Computed values

Task: estimate the PBE+SOC result for TaNi3Cu3Ga (Pmmm) (-2.4% uniaxial strain along [100]).
Answer: density of states within about 0.2 eV of the Fermi level 1.052 states/eV per atom

Q: What does DFT-PBEsol give for ε-tantalum nitride (No. 189) (remark: doubtful: the k-mesh, or the interpolation on it, may be too coarse)?
A: The density of states within about 0.2 eV of the Fermi level is 0.095 states/eV per atom.

Q: What does DFT (LDA) give for the strontium calcium titanium oxide SrCaTi₂O₆ (No. 123) (remark: doubtful)?
A: The hole mass (harmonic mean over directions) is 1.098 m_e.

Task: estimate the DFT-PBEsol result for M'-YTaO4 (P2/c) (-1.2% biaxial strain in the (010) plane).
Answer: lattice constant a 5.044 Å, lattice constant b 5.486 Å, lattice constant c 5.223 Å, density 7.726 g/cm³, mean distance to the nearest neighbour 1.969 Å and shortest distance from Ta to its first shell of neighbours 1.872 Å
When YTaO4 (M' monoclinic, P2/c) is measured, a = 5.295, b = 5.46, c = 5.108 Å (300 K, P2/a setting, powder XRD, on the paper's own axes) and the density is 7.55 g/cm³ (lightly doped phosphor).

Task: estimate the revTPSS result for cubic diamond (carbon).
Answer: volume 5.6 Å³ per atom
Measurements on it find a volume of 5.67 Å³/atom (293 K, diffraction).

Task: estimate the DFT-PBE result for TiGeO₄ (No. 65) (-1% biaxial strain parallel to (100)).
Answer: energy relative to the unstrained cell 3.867 meV/atom and mean in-plane stress, positive in tension -5.728 GPa

Q: What does PET-OMat-S (machine-learned potential) give for FePtNi3 (I4mm)?
A: The volume is 12.1 Å³ per atom.

Task: estimate the PET-OMat-S (machine-learned potential) result for the Ru-Cu compound Ru₂Cu (No. 140).
Answer: volume 13.5 Å³ per atom

Task: estimate the MACE-MPA-0 (machine-learned potential) result for the Pd-Ni compound PdNi₃ (No. 65).
Answer: shear modulus (Hill average) 87.27 GPa, Young's modulus (Hill average) 228.2 GPa, Poisson's ratio (Hill average) 0.307, longitudinal speed of sound in a polycrystal 5.706 km/s, transverse speed of sound in a polycrystal 3.011 km/s and elastic Debye temperature 435.5 K

Task: estimate the SevenNet-0 (machine-learned potential) result for the potassium titanium tungsten oxide K₂TiWO₆ (No. 38).
Answer: volume 12.9 Å³ per atom

Task: estimate the DFT (r2SCAN) result for Ti4Ta3VC8 (C2/m) (+2.4% uniaxial strain along [001]).
Answer: lattice constant a 10.68 Å, lattice constant b 6.152 Å, lattice constant c 5.477 Å, density 8.654 g/cm³, mean distance to the nearest neighbour 2.170 Å and shortest distance from Ta to its first shell of neighbours 2.196 Å

Q: What does MACE-MPA-0 (machine-learned potential) give for In₂GaAs₂Sb (No. 164) (-2.4% equibiaxial strain in (0001), other strain components zero)?
A: The energy relative to the unstrained cell is 11.32 meV/atom and the mean in-plane stress, positive in tension is -3.421 GPa.